Calculated properties

Formula & Space group & System & Functional & Remark & Result & experiment \\
\hline
BaRh₂Ge₂ & #139 & - & PBEsol, harmonic & - & lowest zone-centre optic phonon wavenumber calculated with PBEsol (negative when imaginary) 96 1/cm; GGA-PBEsol frequency of the top Gamma-point phonon excluding the LO shift 267 1/cm; lowest cell-doubling zone-boundary phonon frequency from PBEsol (imaginary frequencies given as negative) 56 1/cm; largest imaginary phonon frequency from PBEsol (shown as negative, 0 if none) 0 1/cm; maximum phonon frequency (PBEsol) 267 1/cm; average phonon frequency (PBEsol) 159 1/cm & - \\
orthorhombic Nd₂TiO₅ & - & - & r²SCAN & - & mass per unit volume 5.83 g/cm3; energy relative to competing phases -24 meV/atom & - \\
BiHg₂F₅ & #26 & - & an optimally tuned hybrid (PBE-based) & - & tuned amount of Fock exchange in the short range 49.0 %; ⟨r²⟩ − ⟨r⟩² of the Wannier function used for tuning 2.22 Å² & - \\
Cs₂NaGaP₂ & #72 & - & HSE & - & calculated band gap 2.15 eV & - \\
CaAuBi & F-43m & temperature: 300 & a constant relaxation time in r2SCAN with spin-orbit coupling & - & thermopower of the undoped material at 300 K -33 μV/K & - \\
ScZrSi2 & Amm2 & - & r²SCAN & - & enthalpy of formation -0.91 eV atom⁻¹ & - \\
ordered K₀.₇₅Li₀.₂₅CaBO₃ & #146 & - & r²SCAN & - & ε(0) 6.9 & - \\
LiZn₃BO₅ & #1 & - & r²SCAN & - & mass per unit volume 4.97 g/cm3; cohesive energy per atom 4.59 eV atom⁻¹ & - \\
K₂Li₂TiSe₄ & #72 & - & r²SCAN & - & magnetic moment 0.00 Bohr magnetons per atom & - \\
LiRhAl2 & Fm-3m & - & GGA-PBEsol & - & mass per unit volume 5.09 g/cm3; density of states at the Fermi level 0.37 per eV per atom & - \\
Ni₂GaAl₂Ge & #115 & - & r²SCAN & - & enthalpy of formation -0.41 eV atom⁻¹ & - \\
Li₂RhCu & #47 & - & r²SCAN & - & magnetic moment 0.00 Bohr magnetons per atom & - \\
VO₂F & #9 & - & HSE06, on the structure from r2SCAN & - & high-frequency dielectric constant (HSE06) 4.34 & - \\
Sn₂AsS & #166 & compare: mixture & LDA against the same mixture & - & formation energy with respect to competing phases (LDA) 58 meV/atom & - \\
MgBe2P2 & P-3m1 & - & r2SCAN with independent particles and HSE06's gap, where absorption reaches 1 per μm & by direct transitions alone, 2.51 eV above the indirect gap & E(α = 1 μm⁻¹) 3.80 eV & - \\
Li₂RhSn & #216 & - & GGA-PBEsol & - & mean atomic volume 14.9 Å^3/atom & - \\
SrAu₃Ge & #107 & - & r²SCAN & - & mass per unit volume 11.20 g/cm3; cohesive energy per atom 3.72 eV atom⁻¹; density of states at the Fermi level 0.39 per eV per atom & - \\
CaNH & #160 & - & HSE & - & calculated smallest direct gap 3.97 eV & - \\
PuCr2B6 & Immm & - & r²SCAN & - & mass per unit volume 8.41 g/cm3; energy relative to competing phases -42 meV/atom; cohesive energy per atom 5.83 eV atom⁻¹; density of states at the Fermi level 0.33 per eV per atom & - \\
TiWC₂ & #194 & - & r²SCAN & - & magnetic moment 0.00 Bohr magnetons per atom & - \\
Zr2HgN & P63/mmc & - & r²SCAN & - & enthalpy of formation -1.15 eV atom⁻¹ & - \\
K₂LiCaAu & #129 & - & time-dependent r2SCAN & - & main peak position of the TDDFT energy-loss function 3.8 eV & - \\
VMnCo₃Sn & #12 & - & r²SCAN & - & enthalpy of formation -0.14 eV atom⁻¹ & - \\
MgPd₂Sn & #63 & - & r²SCAN & - & enthalpy of formation -0.56 eV atom⁻¹ & - \\
PbGa₂SiS₆ & #1 & - & r2SCAN+rVV10 & - & calculated band gap 2.36 eV & - \\
LiThPt & P-62m & - & r²SCAN & - & mass per unit volume 11.38 g/cm3; cohesive energy per atom 5.25 eV atom⁻¹; density of states at the Fermi level 0.702 per eV per atom & - \\
MoSeS & #156 & - & vdW-DF3-opt2 & - & magnetic moment 0.00 Bohr magnetons per atom & - \\
NaCu₂NbS₄ & #40 & - & r²SCAN & - & enthalpy of formation -0.89 eV atom⁻¹ & - \\
SrTeS2 & P-421m & - & HSE & - & calculated band gap 2.05 eV & - \\
ZnFe₂GeO₆ & #146 & - & r2SCAN+U & - & magnetic moment 0.00 Bohr magnetons per atom & - \\
CdAsP & #24 & - & HSE & - & magnetic moment 0.00 Bohr magnetons per atom & - \\
AuOCl & #14 & - & r2SCAN+rVV10 & - & mean atomic volume 19.0 Å^3/atom & AuOCl (R-3): volume = 18.98 Å³/atom (diffraction) \\